First-principles data

| compound | space group | system | expt. | functional | remark | result |
|---|---|---|---|---|---|---|
| ordered Ti0.5Zr0.5O2 | Cmmm | - | ZrTiO4 (alloy, Pbcn): formation enthalpy -2024 kJ/mol, or -3.496 eV/atom (298.15 K, oxide-melt solution calorimetry) | DFT (LDA) | doubtful: it includes the strain energy of another functional's geometry | ΔH_f -3.55 eV atom⁻¹ |
| Si5C3Ge2 | R3m | - | - | DFT-PBE | doubtful: the k-mesh, or the interpolation on it, may be too coarse | electronic density of states near the Fermi level (within about 0.2 eV) 0.210 states/eV per atom |
| Ge3 Si2 Sn1 | I-4m2 | ε_biax = +2% in the (001) plane | - | GFN1-xTB (tight binding) | without LO-TO splitting | ω_max(Γ) 327 cm-1 |
| B1 HfC | - | - | - | DFT-PBE | - | volume per atom 12.6 A^3/atom |